## beryllium orthosilicate (space group P2_1/c)
DD-r2SCANH results
calculated band gap: 10.4 eV
lab value: Be2SiO4 (R-3): band gap = 8.5 eV (single crystal, 300 K, estimate from VUV reflection and luminescence excitation spectra)

## ε-magnesium phosphate hydroxide
evGW0 results
calculated band gap: 9.2 eV

## C1 I2 Y2 (space group R-3m)
optB86b-vdW results
calculated band gap: 0.4 eV

## Fe1 N2 W1 (space group P6_3/mmc)
r2SCAN meta-GGA results
calculated band gap: 0.0 eV

## Sr2YSbO6 (space group P21/c)
HSE06 hybrid DFT results
calculated band gap: 5.8 eV

## PaIr3B2 (space group P4/mmm)
r2SCAN meta-GGA results
calculated band gap: 0.0 eV

## Ba1 Cs1 F3 (space group Pnma)
r2SCAN+rVV10 results
calculated band gap: 6.5 eV

## Ba2AgInTe4 (space group I-42m)
HSE06 hybrid DFT results
calculated band gap: 1.8 eV

## dysprosium orthovanadate (space group I4_1/amd)
HSE06 hybrid DFT results
remark: 4f levels left out
calculated band gap: 4.5 eV
lab value: band gap = 3.72 eV (powder, diffuse reflectance)

## RbCu2I3 (space group Cmcm)
HSE06 hybrid DFT results
calculated band gap: 3.6 eV

## Be2 F5 Tl1 (space group P321)
HSE06 hybrid DFT results
calculated band gap: 5.9 eV

## LaTaO2F4 (space group I4/m)
HSE06 hybrid DFT results
calculated band gap: 5.0 eV